C15 TaV2 (Fd-3m)
functional: RPA@r2SCAN
energy of formation: -0.10 eV per atom

LaLu<sub>5</sub>Bi<sub>2</sub>O<sub>6</sub> (Cm)
functional: DFT-HSE06
energy of formation: -2.85 eV per atom

Rb5H4Cl (Immm)
functional: DFT-HSE06
volume: 29.8 Å³ per atom

RbHgInF<sub>6</sub> (P312)
functional: DD-r2SCANH+SOC
calculated band gap: 8.33 eV

ordered CaGe<sub>0.5</sub>Si<sub>0.5</sub>N<sub>2</sub> (I-4)
functional: r2SCAN+D3(BJ)
volume: 12.4 Å³ per atom

Mg<sub>2</sub>CuInSe<sub>4</sub> (I-42m), lattice fixed to that of Mg<sub>2</sub>CuGaSe<sub>4</sub>
functional: DFT-HSE06
calculated smallest direct gap: 2.055 eV

ordered Cd<sub>0.5</sub>Zn<sub>0.5</sub>Se<sub>0.5</sub>Te<sub>0.5</sub> (R3m), under biaxial strain of +0.8% in the (10-10) plane
functional: DFT-PBEsol
calculated smallest direct gap: 0.547 eV

YAgO<sub>2</sub> (P6<sub>3</sub>/mmc), external pressure of 8 GPa
functional: DFT-PBEsol
calculated band gap: 2.70 eV

Ca<sub>4</sub>Sc<sub>6</sub>O<sub>13</sub> (I-43m)
functional: rigid-ion Morse (force field)
longitudinal speed of sound in a polycrystal: 6.128 km/s
transverse speed of sound in a polycrystal: 2.487 km/s
elastic Debye temperature: 314.5 K

ordered Sr<sub>2</sub>AsCl<sub>0.5</sub>Br<sub>0.5</sub> (P2/m), under biaxial strain of +2% in the (100) plane
functional: DFT-r2SCAN
lowest optical phonon at the zone centre (negative if imaginary): 46.10 cm⁻¹
mean electronic relative permittivity: 5.022
long-wavelength refractive index (mean over directions): 2.241

ordered InGa<sub>0.5</sub>Al<sub>0.5</sub>Sb<sub>0.5</sub>As<sub>2.5</sub> (Cm)
functional: DFT-r2SCAN
mean electron mass: 0.52 electron masses

KZrTe<sub>2</sub> (R3m)
functional: DFT-HSE06
calculated band gap: 0.00 eV

InAl2NSb2 (Cm), on the lattice of InGa2NSb2
functional: DFT-r2SCAN
mean distance to the nearest neighbour: 2.246 Å
mean distance from the Al site to its first shell of neighbours: 2.059 Å

BaLaCoSe<sub>4</sub> (I4mm)
functional: DFT-PBEsol
elastic constant C33: 78.83 GPa
elastic constant C44: 17.95 GPa
Poisson's ratio (Hill average): 0.332
longitudinal speed of sound in a polycrystal: 3.631 km/s
transverse speed of sound in a polycrystal: 1.819 km/s
elastic Debye temperature: 209.1 K

Ca<sub>2</sub>Pd<sub>2</sub>Si (Immm), lattice fixed to that of La<sub>2</sub>Pd<sub>2</sub>Si
functional: DFT-PBEsol
remark: doubtful
density of states within about 0.2 eV of the Fermi level: 0.524 states/eV per atom

BaPtTeO<sub>6</sub> (P312)
functional: DFT-r2SCAN
lattice constant a: 5.256 Å
lattice constant c: 5.831 Å
density: 6.619 g/cm³
mean distance to the nearest neighbour: 2.038 Å

PtMnSe<sub>4</sub> (P2/m)
functional: HSE12s
remark: not the ground state
net moment: 0.51 μB per atom

AgCdAsS<sub>4</sub> (I-4)
functional: DFT-PBEsol
energy of formation: -0.21 eV per atom

Hf3Se2Te4 (P-3m1)
functional: optB88-vdW
density of states within about 0.2 eV of the Fermi level: 0.253 states/eV per atom

Fr<sub>3</sub>LuF<sub>6</sub> (I4/m)
functional: HSE12s
calculated smallest direct gap: 7.879 eV

Mg<sub>3</sub>Cu<sub>2</sub>In (P4/mmm), under biaxial strain of +0.75% in the (001) plane
functional: MS0
volume: 17.5 Å³ per atom

Co<sub>2</sub>MnSb (Fm-3m), lattice fixed to that of Co<sub>2</sub>MnGa
functional: r2SCAN+rVV10
net moment: 1.50 μB per atom

In<sub>2</sub>CS (P-4m2)
functional: DFT-PBEsol
lowest optical phonon at the zone centre (negative if imaginary): 97.47 cm⁻¹
mean lattice thermal conductivity at 300 K: 29.86 W/(m K)
lattice thermal conductivity across the c axis at 300 K: 32.87 W/(m K)
lattice thermal conductivity along the c axis at 300 K: 23.85 W/(m K)
mean lattice thermal conductivity at 300 K with a single isotope of each element: 30.08 W/(m K)

Pd<sub>2</sub>PtSn (P4/mmm)
functional: HISS
bulk modulus: 189 GPa

Ag<sub>2</sub>VAsO<sub>6</sub> (P-1)
functional: DFT-r2SCAN
lowest optical phonon at the zone centre (negative if imaginary): 26.12 cm⁻¹
mean electronic relative permittivity: 4.761
long-wavelength refractive index (mean over directions): 2.182

Pb<sub>3</sub>SnSe<sub>4</sub> (P4/mmm)
functional: DFT-HSE06
calculated smallest direct gap: 0.215 eV

CsK2OI (P4/mmm)
functional: sX-LDA
volume: 31.0 Å³ per atom

anatase (TiO<sub>2</sub>), under biaxial strain of -0.8% in the (001) plane
functional: GFN1-xTB (tight binding)
volume: 10.1 Å³ per atom
experimental value: unstrained TiO2 (I41/amd): volume = 12.01 Å³/atom (diffraction)

Ti<sub>2</sub>Bi<sub>5</sub>Se<sub>12</sub> (C2/m)
functional: DFT (LDA)
volume: 26.1 Å³ per atom

Ag<sub>5</sub>Sn (C2)
functional: DFT-PBEsol
volume: 17.6 Å³ per atom

ZnSiN<sub>2</sub> (R3m), external pressure of 3 GPa
functional: PET-OMat-S (machine-learned potential)
mean lattice thermal conductivity at 300 K: 46.34 W/(m K)
lattice thermal conductivity across the c axis at 300 K: 50.38 W/(m K)
lattice thermal conductivity along the c axis at 300 K: 38.25 W/(m K)
mean lattice thermal conductivity at 300 K with a single isotope of each element: 52.61 W/(m K)

Sr<sub>2</sub>BN<sub>2</sub>Cl (R-3m)
functional: DFT (LDA)
calculated smallest direct gap: 2.685 eV